First-principles data

At the HSE06 level, a Sn dopant on a Mg site (Sn(Mg)) in zincblende MgTe (site fraction 1/27) shows a calculated largest energy gap near the Fermi level of 1.832 eV and a calculated occupied-unoccupied gap of 1.832 eV. When undoped MgTe (F-43m) is measured, the band gap is 3.5 eV (quoted in the Experimental column of Table 1).

According to rVV10, a Mo dopant on a Cr site (Mo(Cr)) in CrV2S6 [P-1] (site fraction 1/4) has an energy of substitution of -0.36 eV.

According to r2SCAN, a neutral Nb monovacancy (V(Nb)) in ZnNbTi2 [P4/mmm] (supercell size: 32 atoms) has an average nearest-neighbor outward relaxation at the defect site of -0.040 Å and a max. displacement of host atoms of 0.066 Å.

According to r2SCAN, a Lu dopant on an Y site (Lu(Y)) (6-fold site) in Y8CP3Se3 [R-3m] (site fraction 1/16) has a density of states within about 0.4 eV of the Fermi energy of 0.454 states/eV per atom.

According to PBEsol, Sn substituting for Ge in InGeO3 [P-31m] (1 in 6) has an energy of substitution of 0.59 eV.

According to r2SCAN+rVV10, a Ni dopant on a Cu site (Ni(Cu)) in Al4CuCo3 [P2/m] (site fraction 1/4) has an energy of substitution of -0.50 eV.

At the HISS level, Au4MgBa2Si3 [P-4m2] shows a density of states within about 0.4 eV of the Fermi energy of 0.317 states/eV per atom.

According to rVV10, a neutral Te monovacancy (V(Te)) in PdTe [R-3m] (supercell of 28 atoms, under tellurium-rich conditions) (remark: doubtful) has an E_f of 1.52 eV.

At the HSEsol level, a neutral Br-on-La antisite (Br(La)) in La2GeBr2 [P-3m1] (supercell size: 35 atoms) shows a calculated largest energy gap near the Fermi level of 0.482 eV and a calculated occupied-unoccupied gap of 0.482 eV.

At the r2SCAN level, the (101) surface plane of Ir2V [I41/amd] (thickness t = 3.7 Å) shows a density of states within about 0.2 eV of the Fermi energy of 0.742 states/eV per atom, a spin polarization P close to the Fermi level of 5.88 % and a largest atomic spin magnetic moment of 0.283 μB.

At the SOGGA level, the (010) surface plane of SnAu2SrSe4 [I222] (thickness t = 7.9 Å) (remark: doubtful: it includes the strain energy of another functional's geometry) shows a surface energy of 0.36 J m⁻².

According to optB86b-vdW, a Pt dopant on a Sn site (Pt(Sn)) in Sn2Co [I4/mcm] (site fraction 1/16) (remark: doubtful: it includes the strain energy of another functional's geometry) has an energy of substitution of 0.21 eV.